Computed values

| formula | space group | method | result | experiment |
|---|---|---|---|---|
| Cr$_{3}$W(PO$_{4}$)$_{6}$ | P1 | HSE06 | calculated lowest direct bandgap 2.06 eV; calculated E$_{g}$ (with SOC) 2.06 eV | - |
| HfH$_{2}$S | R3m | HSE06 | calculated lowest direct bandgap 1.18 eV; calculated E$_{g}$ (with SOC) 1.00 eV; calculated min. direct gap (incl. SOC) 1.05 eV | - |
| KLi$_{2}$Bi$_{3}$S$_{6}$ | C2/m | HSE06 | calculated lowest direct bandgap 2.17 eV; calculated E$_{g}$ (with SOC) 1.37 eV; calculated min. direct gap (incl. SOC) 1.60 eV | - |
| Rb$_{3}$HfS$_{3}$ | C2/m | HSE06 | calculated lowest direct bandgap 0.96 eV; calculated E$_{g}$ (with SOC) 0.74 eV; calculated min. direct gap (incl. SOC) 0.96 eV | - |
| C$_{7}$H$_{9}$N$_{2}$O$_{4}$P | P-1 | HSE06 | calculated lowest direct bandgap 4.68 eV; calculated E$_{g}$ (with SOC) 4.63 eV | - |
| C$_{14}$H$_{18}$Cl$_{2}$N$_{2}$O$_{2}$Pd | P2$_{1}$/c | HSE06 | calculated lowest direct bandgap 3.51 eV; calculated E$_{g}$ (with SOC) 3.27 eV | - |
| GdInO3 | Pnma | HSE06 | calculated lowest direct bandgap 4.23 eV | - |
| Ag$_{6}$Si$_{2}$O$_{7}$ | P2$_{1}$ | r2SCAN | calculated lowest direct bandgap 0.84 eV | - |
| SrCa$_{2}$WO$_{6}$ | R-3 | HSE06 | calculated lowest direct bandgap 4.96 eV; calculated E$_{g}$ (with SOC) 4.70 eV; calculated min. direct gap (incl. SOC) 4.89 eV | - |
| C$_{10}$H$_{10}$Br$_{2}$Cl$_{4}$CoN$_{2}$ | P-1 | HSE06 | calculated lowest direct bandgap 3.39 eV | - |
| CrSbSe$_{3}$ | P2$_{1}$/m | HSE06 | calculated lowest direct bandgap 0.63 eV; calculated E$_{g}$ (with SOC) 0.40 eV | CrSbSe3 (Pnma): band gap 0.7 eV (polycrystal, resistivity against temperature) |
| K2NiVSe4 | Fddd | HSE06 | calculated lowest direct bandgap 1.83 eV | - |
| KScMo$_{2}$O$_{8}$ | P-3m1 | HSE06 | calculated lowest direct bandgap 5.19 eV; calculated E$_{g}$ (with SOC) 5.17 eV | - |
| Mg$_{2}$InSbN$_{4}$ | Pmn2$_{1}$ | HSE06 | calculated lowest direct bandgap 2.24 eV; calculated E$_{g}$ (with SOC) 2.24 eV; calculated min. direct gap (incl. SOC) 2.24 eV | - |
| Na$_{2}$Ni$_{3}$F$_{8}$ | C2/m | HSE06 | calculated lowest direct bandgap 6.19 eV | - |
| Sr2P2S6·10H2O | P-1 | HSE06 | calculated lowest direct bandgap 4.58 eV; calculated E$_{g}$ (with SOC) 4.55 eV | - |